Calculated properties

[r2SCAN+rVV10] Sc4MnCo6Si (scandium manganese cobalt silicide) [P-3m1, No. 164]: bulk modulus = 128 GPa
[DFT (r2SCAN)] PaUOs4 intermetallic [F-43m, No. 216]: ΔHf = -0.21 eV/atom
[r2SCAN+rVV10] Na4CdO3 [I-4m2]: ΔHf = -1.29 eV/atom
[HSE06, with r2SCAN's spin-orbit correction] Pb9TiO11 (lead titanium oxide) [P4, No. 75]: computed bandgap of the PV cell absorber = 2.29 eV
[r2SCAN+rVV10] Zr2SnO6 (zirconium tin oxide) [P-1, No. 2]: ΔHf = -3.13 eV/atom
[r2SCAN+rVV10] MgZn2Be2Te5 (magnesium zinc beryllium telluride) [R3m, No. 160]: net spin moment = 0.00 μB/atom
[DFT (r2SCAN)] CdCu2SiS4 [Pmn21, No. 31]: atomic volume = 19.1 Å^3/atom [experimental value: volume = 19.24 Å³/atom (diffraction)]
[DFT (r2SCAN)] magnesium iron hydride [Fm-3m, No. 225]: ΔHf = -0.32 eV/atom [experimental value: formation enthalpy = -247.2 kJ/mol]